Simulation summary

zinc-blende AlP [F-43m], +2.25% biaxial strain in the (001) plane, other dimensions held by WC → calculated minimum direct energy gap 2.532 eV [experiment: unstrained AlP (F-43m): smallest direct gap 3.62 eV]
orthorhombic InGaNSb [P222$_{1}$, #17] by HSEsol → calculated E$_{g}$ 0.00 eV
dolomite (CaMgC$_{2}$O$_{6}$) by DFT-PBEsol → volume per atom 10.6 Å3/atom [experiment: volume 10.69 Å³/atom (diffraction)]
cubic Cr$_{6}$Cu$_{2}$CN [Fm$\bar{3}$m, #225], (111) biaxial strain, ε = +2.4% by CHGNet 0.3.0 (machine-learned potential) → volume per atom 11.2 Å3/atom
rhombohedral cobalt oxide (CoO) [R3m, #160], (0001) biaxial strain, ε = -3% by DFT-PBEsol (remark: doubtful: the cells may differ in a second way, such as a distortion that only some of them made, so their differences needn't come from the stated change) → maximum atom-resolved spin moment 1.970 Bohr magnetons [experiment: unstrained CoO (NaCl type, Fm-3m): ordered moment 3.8 μB (for Co, extrapolated to 0 K)]
rhombohedral yttrium aluminum gallium oxide (Y$_{2}$AlGaO$_{6}$) [R3, #146] by MACE-MPA-0 (machine-learned potential) → single-crystal elastic constant C44 61.59 GPa, VRH Poisson's ratio 0.319, polycrystalline longitudinal sound velocity 7.066 km/s, transverse acoustic velocity v$_{T}$ in polycrystalline form 3.641 km/s, Debye temperature derived from elastic moduli 528.8 K
Sr2TiHfO6 [Fm-3m] by DFT-PBE (remark: doubtful: it includes the strain energy of another functional's geometry) → formation enthalpy -3.28 eV atom⁻¹
Mo2Ta2TiSe10 [P3m1] by RPBE → electronic density of states near the Fermi level (within about 0.4 eV) 0.475 states/eV per atom
orthorhombic ordered Zr$_{0.25}$Ti$_{0.75}$O$_{2}$ [C222, #21], (010) biaxial strain, ε = +2.4% by PW91 (remark: doubtful) → hole effective mass m$_{h}$* harmonically averaged over directions 2.190 mₑ
Ir5CoSi2Ge [Pm] by DFT-PBEsol → mean radius of the first coordination shell around the iridium site 2.719 Å
YSc2InN4 [Cccm] by PET-OMAD-S (machine-learned potential) → formation enthalpy -1.42 eV atom⁻¹
MgCdSn2O6 [R3], -1% uniaxial strain along [1-100] by DFT-PBEsol → volume per atom 12.1 Å3/atom
Mg3Zn2O5 [C2/m], -1.6% biaxial strain in the (001) plane by PET-OMAD-S (machine-learned potential) → volume per atom 9.3 Å3/atom
orthorhombic intermetallic HfTa [Cmmm, #65] by RPBE → electronic density of states near the Fermi level (within about 0.2 eV) 1.569 states/eV per atom, Fermi-surface average of v$_{F}$ 4.275 10⁵ m/s
orthorhombic indium gallium sulfide (In$_{2}$GaS$_{3}$) [Immm, #71] by DFT-r2SCAN → volume per atom 21.3 Å3/atom
rhombohedral lead lanthanum tantalum oxide (Pb$_{2}$LaTaO$_{6}$) [R$\bar{3}$, #148] by DFT-PBE → electron effective mass m* 0.47 mₑ
trigonal indium aluminum arsenide (In$_{2}$AlAs$_{3}$) [P3m1, #156] by DFT-PBE → volume per atom 27.6 Å3/atom
orthorhombic Hf$_{2}$CSi [Pmmn, #59], at 3 GPa by DFT-r2SCAN → longest Hf bond length in the first coordination shell 2.261 Å, dilatation ΔV/V -1.838 %
orthorhombic ordered LiCl$_{0.75}$Br$_{0.25}$ [Cmmm, #65] by DFT-PBE → a-axis length 7.412 Å, lattice constant b 10.47 Å, cell length c 3.708 Å, density 2.469 g/cm^3, mean NN distance 2.597 Å, minimum first-shell distance around Cl 2.573 Å
tetragonal intermetallic Mg$_{3}$PdNi$_{8}$ [P$\bar{4}$m2, #115] by EAM (force field) → volume per atom 14.2 Å3/atom
hexagonal titanium tantalum aluminum carbide (TiTa$_{8}$AlC$_{6}$) [P$\bar{6}$m2, #187], uniaxial ε_[11$\bar{2}$0] = -3%, ε$_{⊥}$ = 0 by DFT-PBE → longest Ti bond length in the first coordination shell 3.105 Å
tetragonal barium calcium hafnium oxide (BaCaHf$_{2}$O$_{6}$) [P4/mmm, #123] by SevenNet-l3i5 (machine-learned potential) → shear modulus (VRH average) 88.22 GPa, Hill Young's modulus E$_{H}$ 224.0 GPa, single-crystal elastic constant C11 326.1 GPa, single-crystal elastic constant C12 83.61 GPa, single-crystal elastic constant C13 77.74 GPa, single-crystal elastic constant C33 329.6 GPa
cubic Ba$_{2}$PSbSe$_{6}$ [Fm$\bar{3}$m, #225], at the lattice parameters of Ba$_{2}$PSbS$_{6}$ by DFT (LDA) → mean NN distance 2.547 Å, average of the 2 shortest interatomic distances from the Se site 2.414 Å
triclinic gallium scandium oxide (GaScO$_{3}$) [P1, #1], at the lattice parameters of GaAlO$_{3}$ by DFT-PBEsol → mean NN distance 1.957 Å, mean radius of the first coordination shell around the scandium site 2.134 Å